Calculated properties

r²SCAN+U predicts that tetragonal zinc manganite (I41/a) has a volume of 10.7 Å³/atom. Experiment gives ZnMn2O4 (I41/amd) a volume of 10.80 Å³/atom (diffraction). DFT-r2SCAN gives CuAl2 (I4/mmm) a volume of 14.2 Å³/atom. Experimentally, CuAl2 (I4/mcm) has a volume of 14.96 Å³/atom (diffraction).